L12 TaCo3 [Pm-3m] by DFT-PBEsol -> average volume per atom 11.5 Å³/atom [experiment: volume = 12.36 Å³/atom (diffraction)]
marcasite-type OsP2 [Pnnm], +2% uniaxial strain along [100] by MACE-MPA-0 (machine-learned potential) -> average volume per atom 14.9 Å³/atom [experiment: unstrained OsP2 (Pnnm): volume = 14.45 Å³/atom (120 K, diffraction)]
calcite-type cobaltous carbonate by PET-OMat-S (machine-learned potential) -> average volume per atom 9.7 Å³/atom [experiment: volume = 9.37 Å³/atom (diffraction)]
bulk Janus 3R-MoSSe, +3% uniaxial strain parallel to [11-20] by SevenNet-l3i5+D3(BJ) (machine-learned potential) -> average volume per atom 18.5 Å³/atom
HfVCSi [R3m], at 20 GPa by CHGNet 0.3.0 (machine-learned potential) -> average volume per atom 12.3 Å³/atom
SiO2 [P1], -1% biaxial strain in the (001) plane by PET-MAD-S 1.6 (machine-learned potential) -> average volume per atom 16.8 Å³/atom [experiment: unstrained SiO2 (P1): volume = 14.74 Å³/atom (diffraction)]
chalcopyrite zinc tin diphosphide by PET-OMat-S (machine-learned potential) -> average volume per atom 23.2 Å³/atom
rocksalt magnesium monosulfide [Fm-3m, #225] by MACE-MPA-0 (machine-learned potential) -> average volume per atom 17.7 Å³/atom [experiment: volume = 17.61 Å³/atom (diffraction)]